{"formula": "HfWTi3C5", "sg": "R3m", "case": "under uniaxial strain of +1% in the [0001] direction", "xc": "DFT-PBEsol", "length of lattice vector a [angstrom]": 3.079, "unit-cell edge length c [angstrom]": 38.24, "mass density [g/cc]": 8.978, "avg. NN distance rNN [angstrom]": 2.175, "shortest bond length from C to its first coordination sphere [angstrom]": 2.161, "longest C–neighbour distance in the first coordination sphere [angstrom]": 2.277}
{"formula": "Hf4CN3", "sg": "R-3m", "case": "under uniaxial strain of +3% in the [0001] direction", "xc": "DFT-PBEsol", "length of lattice vector a [angstrom]": 3.175, "unit-cell edge length c [angstrom]": 32.22, "mass density [g/cc]": 13.60, "avg. NN distance rNN [angstrom]": 2.259, "shortest bond length from N to its first coordination sphere [angstrom]": 2.258, "longest N–neighbour distance in the first coordination sphere [angstrom]": 2.312}
{"formula": "ZrSn3S8", "sg": "C2/m", "xc": "PBE+D3(BJ)", "length of lattice vector a [angstrom]": 23.89, "b-axis lattice constant [angstrom]": 3.655, "unit-cell edge length c [angstrom]": 6.370, "mass density [g/cc]": 4.341, "avg. NN distance rNN [angstrom]": 2.569, "angle β between the conventional lattice vectors a and c [deg]": 104.5}
{"formula": "Sr2HfPbO6", "sg": "Fm-3m", "case": "P = 3 GPa", "xc": "DFT-r2SCAN", "length of lattice vector a [angstrom]": 8.279, "mass density [g/cc]": 7.688, "avg. NN distance rNN [angstrom]": 2.217, "shortest bond length from O to its first coordination sphere [angstrom]": 2.029, "longest O–neighbour distance in the first coordination sphere [angstrom]": 2.111, "relative volume variation [%]": -1.839}
{"formula": "HfGe2SiO8", "sg": "Pm", "case": "biaxially strained by +1.6% in the (001) plane", "xc": "DFT-PBEsol", "length of lattice vector a [angstrom]": 4.536, "b-axis lattice constant [angstrom]": 2.966, "unit-cell edge length c [angstrom]": 8.846, "mass density [g/cc]": 6.696, "avg. NN distance rNN [angstrom]": 1.880, "shortest bond length from Hf to its first coordination sphere [angstrom]": 2.019}
{"formula": "SiGe", "sg": "Iba2", "xc": "DFT-PBEsol", "length of lattice vector a [angstrom]": 6.769, "b-axis lattice constant [angstrom]": 6.771, "unit-cell edge length c [angstrom]": 6.771, "mass density [g/cc]": 4.312, "avg. NN distance rNN [angstrom]": 2.386, "shortest bond length from Si to its first coordination sphere [angstrom]": 2.372}
{"formula": "Pt2Si", "sg": "I4/mmm", "case": "+3.6% biaxial strain in the (110) plane", "xc": "DFT-PBEsol", "length of lattice vector a [angstrom]": 3.964, "unit-cell edge length c [angstrom]": 6.165, "mass density [g/cc]": 14.36, "avg. NN distance rNN [angstrom]": 2.511, "shortest bond length from Pt to its first coordination sphere [angstrom]": 2.511, "longest Pt–neighbour distance in the first coordination sphere [angstrom]": 3.083, "experimental value": "unstrained Pt2Si (I4/mmm): density 16.268 g/cm³ (X-ray); unstrained Pt2Si (α, ZrH2 type, I4/mmm): a = 3.933, c = 5.91 Å (at 34 at.% Si)"}
{"formula": "ordered W0.5Mo0.5N", "sg": "Pmm2", "case": "biaxially strained by +2% in the (001) plane", "xc": "DFT-PBE", "length of lattice vector a [angstrom]": 2.927, "b-axis lattice constant [angstrom]": 2.935, "unit-cell edge length c [angstrom]": 4.914, "mass density [g/cc]": 12.11, "avg. NN distance rNN [angstrom]": 2.195, "shortest bond length from N to its first coordination sphere [angstrom]": 2.163}
{"formula": "AuCu3Sn4", "sg": "C2", "case": "-1% biaxial strain in the (001) plane", "xc": "DFT-r2SCAN", "length of lattice vector a [angstrom]": 10.99, "b-axis lattice constant [angstrom]": 7.222, "unit-cell edge length c [angstrom]": 8.471, "mass density [g/cc]": 9.177, "avg. NN distance rNN [angstrom]": 2.589, "shortest bond length from Au to its first coordination sphere [angstrom]": 2.600}
{"formula": "Bi4AsO4Br", "sg": "C2/m", "case": "under uniaxial strain of -2% in the [100] direction", "xc": "DFT-PBE", "length of lattice vector a [angstrom]": 12.67, "b-axis lattice constant [angstrom]": 3.946, "unit-cell edge length c [angstrom]": 8.173, "mass density [g/cc]": 8.828, "avg. NN distance rNN [angstrom]": 2.433, "shortest bond length from Br to its first coordination sphere [angstrom]": 3.337}
{"formula": "Si2CGe", "sg": "Cm", "case": "biaxially strained by +1% in the (001) plane", "xc": "DFT-PBEsol", "length of lattice vector a [angstrom]": 13.06, "b-axis lattice constant [angstrom]": 3.476, "unit-cell edge length c [angstrom]": 8.421, "mass density [g/cc]": 3.830, "avg. NN distance rNN [angstrom]": 2.041, "shortest bond length from Ge to its first coordination sphere [angstrom]": 2.304}
{"formula": "ordered W0.5Mo0.5S1.25Se0.75", "sg": "P3m1", "case": "biaxially strained by +2.4% in the (0001) plane", "xc": "r2SCAN+D3(BJ)", "length of lattice vector a [angstrom]": 3.292, "unit-cell edge length c [angstrom]": 25.03, "mass density [g/cc]": 6.762, "avg. NN distance rNN [angstrom]": 2.453, "shortest bond length from S to its first coordination sphere [angstrom]": 2.422, "longest S–neighbour distance in the first coordination sphere [angstrom]": 2.434}
{"formula": "hexagonal ReB2", "sg": "P6_3/mmc", "case": "P = 8 GPa", "xc": "DFT-r2SCAN", "length of lattice vector a [angstrom]": 2.883, "unit-cell edge length c [angstrom]": 7.433, "mass density [g/cc]": 12.90, "avg. NN distance rNN [angstrom]": 1.945, "shortest bond length from Re to its first coordination sphere [angstrom]": 2.214, "longest Re–neighbour distance in the first coordination sphere [angstrom]": 2.242, "experimental value": "ReB2 (hexagonal, P63/mmc) at ambient pressure: a = 2.9, c = 7.478 Å (powder), density 12.68 g/cm³ (theoretical density)"}
{"formula": "Li2TaNbO6", "sg": "R3", "xc": "DFT-PBEsol", "length of lattice vector a [angstrom]": 5.138, "unit-cell edge length c [angstrom]": 27.58, "mass density [g/cc]": 6.062, "avg. NN distance rNN [angstrom]": 1.932}
{"formula": "Sr2Cr2Ti4O13", "sg": "C2/m", "xc": "PBE+U", "length of lattice vector a [angstrom]": 14.90, "b-axis lattice constant [angstrom]": 3.871, "unit-cell edge length c [angstrom]": 9.285, "angle β between the conventional lattice vectors a and c [deg]": 98.80}
{"formula": "MoOS", "sg": "P4/nmm", "xc": "PBE+D3(BJ)", "length of lattice vector a [angstrom]": 3.219, "unit-cell edge length c [angstrom]": 7.785, "mass density [g/cc]": 5.928, "avg. NN distance rNN [angstrom]": 2.247}
{"formula": "TaNb2CN2", "sg": "P3m1", "case": "biaxially strained by +1% in the (0001) plane", "xc": "DFT-PBEsol", "length of lattice vector a [angstrom]": 2.992, "unit-cell edge length c [angstrom]": 8.526, "mass density [g/cc]": 10.22, "avg. NN distance rNN [angstrom]": 2.223, "shortest bond length from Nb to its first coordination sphere [angstrom]": 2.214, "longest Nb–neighbour distance in the first coordination sphere [angstrom]": 2.263}
{"formula": "ordered In0.75Ga0.25Te", "sg": "I422", "case": "P = 0.5 GPa", "xc": "DFT-r2SCAN", "length of lattice vector a [angstrom]": 8.398, "unit-cell edge length c [angstrom]": 7.156, "mass density [g/cc]": 6.083, "avg. NN distance rNN [angstrom]": 3.008, "shortest bond length from Ga to its first coordination sphere [angstrom]": 3.554, "longest Ga–neighbour distance in the first coordination sphere [angstrom]": 3.578}
{"formula": "Mn2Sn2O7", "sg": "Fd-3m", "xc": "PBE+U", "length of lattice vector a [angstrom]": 10.25}
{"formula": "GeSi3C3Sn", "sg": "R3m", "case": "+1% uniaxial strain along [1-100]", "xc": "DFT-PBEsol", "length of lattice vector a [angstrom]": 3.358, "unit-cell edge length c [angstrom]": 34.47, "mass density [g/cc]": 4.640, "avg. NN distance rNN [angstrom]": 1.982, "shortest bond length from Sn to its first coordination sphere [angstrom]": 2.105, "longest Sn–neighbour distance in the first coordination sphere [angstrom]": 2.228}
{"formula": "RuCoAs", "sg": "Pnma", "xc": "DFT-PBE", "length of lattice vector a [angstrom]": 5.078, "b-axis lattice constant [angstrom]": 3.798, "unit-cell edge length c [angstrom]": 8.129}
{"formula": "YInAlN3", "sg": "Imm2", "xc": "DFT-PBE", "length of lattice vector a [angstrom]": 3.213, "b-axis lattice constant [angstrom]": 4.725, "unit-cell edge length c [angstrom]": 9.648, "mass density [g/cc]": 6.183, "avg. NN distance rNN [angstrom]": 2.192}
{"formula": "TiMoVN3", "sg": "Imm2", "case": "P = 9 GPa", "xc": "DFT-r2SCAN", "length of lattice vector a [angstrom]": 2.926, "b-axis lattice constant [angstrom]": 4.182, "unit-cell edge length c [angstrom]": 9.033, "mass density [g/cc]": 7.115, "avg. NN distance rNN [angstrom]": 2.051, "shortest bond length from Ti to its first coordination sphere [angstrom]": 2.044}
{"formula": "Ti3GeO8", "sg": "Cmmm", "case": "biaxially strained by +2.4% in the (010) plane", "xc": "DFT-PBE", "length of lattice vector a [angstrom]": 6.664, "b-axis lattice constant [angstrom]": 6.468, "unit-cell edge length c [angstrom]": 6.058, "mass density [g/cc]": 4.378, "avg. NN distance rNN [angstrom]": 1.963, "shortest bond length from Ge to its first coordination sphere [angstrom]": 1.924}
{"formula": "HfGeSi", "sg": "P2", "case": "P = 8 GPa", "xc": "DFT-r2SCAN", "length of lattice vector a [angstrom]": 5.016, "b-axis lattice constant [angstrom]": 8.547, "unit-cell edge length c [angstrom]": 5.094, "mass density [g/cc]": 9.750, "avg. NN distance rNN [angstrom]": 2.628}
{"formula": "Ca3Mn4Ge4", "sg": "I-43m", "xc": "DFT-PBE", "length of lattice vector a [angstrom]": 7.485}
{"formula": "Ru11Mo", "sg": "Pmm2", "xc": "DFT-PBE", "length of lattice vector a [angstrom]": 2.730, "b-axis lattice constant [angstrom]": 12.94, "unit-cell edge length c [angstrom]": 4.729, "mass density [g/cc]": 12.01, "avg. NN distance rNN [angstrom]": 2.658, "shortest bond length from Ru to its first coordination sphere [angstrom]": 2.643}
{"formula": "Sr2ZrO4", "sg": "Pbam", "case": "-0.5% biaxial strain in the (010) plane", "xc": "DFT-PBE", "length of lattice vector a [angstrom]": 6.059, "b-axis lattice constant [angstrom]": 10.41, "unit-cell edge length c [angstrom]": 3.387, "mass density [g/cc]": 5.138, "avg. NN distance rNN [angstrom]": 2.233, "shortest bond length from Sr to its first coordination sphere [angstrom]": 2.498}
{"formula": "SrMn2As2", "sg": "P-3m1", "case": "biaxially strained by +1% in the (0001) plane", "xc": "DFT-PBEsol", "remark": "not the ground state", "length of lattice vector a [angstrom]": 4.001, "unit-cell edge length c [angstrom]": 7.209, "mass density [g/cc]": 5.770, "avg. NN distance rNN [angstrom]": 2.515, "shortest bond length from Mn to its first coordination sphere [angstrom]": 2.373, "longest Mn–neighbour distance in the first coordination sphere [angstrom]": 2.429, "experimental value": "SrMn2As2 (trigonal, corrugated honeycomb Mn layers, P-3m1): a = 4.29, c = 7.24 Å (single crystal, 5 K, single-crystal neutron diffraction)"}
{"formula": "WMn3Co4P4", "sg": "Pm", "case": "biaxially strained by +1.5% in the (100) plane", "xc": "DFT-PBE", "length of lattice vector a [angstrom]": 5.808, "b-axis lattice constant [angstrom]": 3.558, "unit-cell edge length c [angstrom]": 6.829, "mass density [g/cc]": 8.335, "avg. NN distance rNN [angstrom]": 2.289, "shortest bond length from Co to its first coordination sphere [angstrom]": 2.180}
{"formula": "La2WS6", "sg": "R-3", "xc": "DFT-PBE", "length of lattice vector a [angstrom]": 6.856, "unit-cell edge length c [angstrom]": 14.86, "mass density [g/cc]": 5.385, "avg. NN distance rNN [angstrom]": 2.493, "shortest bond length from La to its first coordination sphere [angstrom]": 2.854, "longest La–neighbour distance in the first coordination sphere [angstrom]": 3.276}
{"formula": "Al4SeS3", "sg": "P3m1", "xc": "PBE+D3(BJ)", "length of lattice vector a [angstrom]": 3.592, "unit-cell edge length c [angstrom]": 15.92, "mass density [g/cc]": 2.643, "avg. NN distance rNN [angstrom]": 2.346}